First-principles data

Crystal & Space group & System & Theory & Calculated Eg [eV] & measured \\
\hline
Zr2InAl & P4/mmm & (110) surface, 6.5 Å film & HISS & 0.00 & - \\
paratellurite (tellurium dioxide) & - & (101) surface plane, film 12.2 angstroms in thickness & HSE06 & 3.69 & bulk TeO2 (P41212): band gap = 3.58 eV (powder, 295 K, diffuse reflectance) \\